DFT results

Crystal, Symmetry, System, Functional, Remark, Result, measured
Ag4BrCl3, Pm-3m, -, r2SCAN meta-GGA, -, average high-frequency dielectric constant 4.692; directionally averaged long-wavelength refractive index 2.166; double refraction (ne − no) 0.000, -
BN, -, "Si substituting for B in a sheet, 1 in 16", DFT (PBEsol), -, net μ_spin per cell 1 Bohr magnetons; maximum spin magnetic moment on a single atom 0.244 Bohr magnetons, -
TaTiSi2, R-3m, "(11-20) surface, 3.6 Å thick", PET-OMat-S (machine-learned potential), -, γ_surf 1.74 J m⁻², -
MoGeSi, P21/m, "(010) surface, 6.8 Å film", DFT-LDA, -, density of states N(E) averaged over approximately EF ± 0.2 eV 0.382 states/eV per atom, -
RuCo5Ni, Cm, -, DFT (PBE), -, formation energy per atom 0.09 eV atom⁻¹, -
PbAl2HfO6, P-3m1, -, DFT (PBE), -, a-axis lattice constant 3.491 Å; c 11.84 Å; crystal density 7.119 g/cc; mean nearest-neighbour (NN) spacing 1.946 Å; shortest interatomic distance 1.712 Å, -
wurtzite MgTe, -, -, SevenNet-0 (machine-learned potential), -, mean atomic volume 34.6 A^3/atom, volume 32.42 Å³/atom (diffraction)
ilmenite-type ZnSiO3, R-3, -, rigid-ion Morse (force field), -, mean atomic volume 9.1 A^3/atom, ZnSiO3 (C2/c): volume 11.05 Å³/atom (diffraction)
Ge7Si3, R3m, "manganese at the silicon position (Mn(Si)) (site 2 of 3), 16.7% Mn doping", DFT (PBE), -, a-axis lattice constant 3.975 Å; c 47.93 Å; mean dopant-site bond length (CN = 4) 2.348 Å; relative change in volume per atom -3.580 %, -
W, Im-3m, "(111) surface, 16.4 Å film", r2SCAN+rVV10, doubtful: it includes the strain energy of another functional's geometry, γ_surf 4.12 J m⁻², W (Im-3m): mean surface energy 2.9 J/m² (crystal-vapour)
SnGe3O8, Immm, "neutral Ge vacancy (site 2 of 2), 36-atom cell, from the pure elements", rSCAN, doubtful: it includes the strain energy of another functional's geometry, E_form 12.45 eV, -
tolbachite (CuCl2), C2/m, "sheet, 3 layers", PBE+D4, -, theoretical energy band gap 0.94 eV, -
GeSc2SeTe3, Imm2, "(010) surface, 11.6 Å film", r2SCAN meta-GGA, -, conduction band minimum below the vacuum level 4.15 eV, -
HfZrC2, R-3m, "neutral Hf vacancy, under +1% of biaxial strain in the (0001) plane ({111} on the underlying cubic axes), 32-atom cell, from the pure elements", DFT (PBEsol), doubtful: it includes the strain energy of another functional's geometry, E_form 9.97 eV, -
Cu3Au-type Ni3Pt, -, "(111) surface, 6.3 Å thick", revPBE, -, density of states N(E) averaged over approximately EF ± 0.2 eV 1.790 states/eV per atom; spin polarization around the Fermi energy -76.24 %; maximum spin magnetic moment on a single atom 0.866 Bohr magnetons, -
NaAlSi, P4/nmm, "neutral hydrogen at an interstitial site (H(i)), cell size N_atoms = 24", DFT-LDA, "doubtful: the average over energy may be far from the value at the Fermi level itself, and can even change the other way", density of states N(E) averaged over approximately EF ± 0.4 eV 0.172 states/eV per atom, -
HfTiO4, P-421m, "(100) surface, 9.4 Å film", DFT (PBE), doubtful: it includes the strain energy of another functional's geometry, γ_surf 0.92 J m⁻², -
CrPtTe2, P-3m1, "(11-20) surface, 4.2 Å thick", DFT-LDA, -, vacuum work function 4.65 eV, -
FeCoNi, Imm2, "(010) surface, 3.5 Å thick", DFT-LDA, -, mean nearest-neighbour (NN) spacing 2.351 Å; slab thickness between the outermost nuclei 1.638 Å; shortest interatomic distance 2.348 Å, -
Rh, -, "(111)-oriented film, approximately 11 Å thick, with Pd on the outermost Rh sites", DFT-LDA, -, density of states N(E) averaged over approximately EF ± 0.2 eV 1.335 states/eV per atom, -
Y2Hf2ZrTi3, Fmm2, -, PET-OMat-S (machine-learned potential), -, Voigt–Reuss–Hill shear modulus 37.49 GPa; Young's modulus (Voigt–Reuss–Hill average) 95.14 GPa; highest zone-center phonon frequency of the computed cell 216.3 cm⁻¹; formation energy referenced to the Pmm2 phases of YHfZr2 and YHfTi2 -6.267 meV per atom, -
BP, P63/mmc, "sheet, 3 layers", r2SCAN meta-GGA, -, conduction band minimum below the vacuum level 4.87 eV, -
Mg3SnSe4, Pm-3m, -, DFT-LDA, doubtful: it includes the strain energy of another functional's geometry, formation energy referenced to the Fm-3m phases of SnSe and MgSe 69.83 meV per atom, -
TaSi5C6, P3m1, -, GFN1-xTB (tight binding), -, density of states N(E) averaged over approximately EF ± 0.4 eV 0.194 states/eV per atom, -
NiCu, P-6m2, "(11-20) surface, 6.2 Å thick", DFT (PBEsol), -, γ_surf 2.36 J m⁻², -
MnS, R-3m, "cadmium at the manganese position (Cd(Mn)), site fraction 1/14", r2SCAN0, -, theoretical width of the largest electronic gap close to EF 3.911 eV; theoretical occupied-unoccupied gap 3.911 eV; net μ_spin per cell 5 Bohr magnetons; maximum spin magnetic moment on a single atom 4.459 Bohr magnetons, -
MgZn2O3, P21, "neutral Mg vacancy, 24-atom cell, from the pure elements", DFT (PBEsol), doubtful: it includes the strain energy of another functional's geometry, E_form 8.38 eV, -
Cd2Mg3ZnO6, P1, -, r2SCAN meta-GGA, -, mean atomic volume 13.2 A^3/atom, -
In5P3As2, R3m, "(11-20) surface, 4.2 Å thick", DFT (PBEsol), -, mean nearest-neighbour (NN) spacing 2.510 Å; slab thickness between the outermost nuclei 2.824 Å; shortest interatomic distance 2.482 Å, -
TiFe, Pm-3m, "(110) surface, 4.1 Å film", WC, -, density of states N(E) averaged over approximately EF ± 0.2 eV 1.470 states/eV per atom, -
Bi2O2Se, I4/mmm, "(101) surface, 11.1 Å film", DFT (PBEsol), -, γ_surf 0.52 J m⁻², -
PtTe2, P-3m1, "neutral platinum-on-tellurium antisite defect (Pt(Te)), cell size N_atoms = 27", DFT-LDA, -, density of states N(E) averaged over approximately EF ± 0.4 eV 0.366 states/eV per atom, -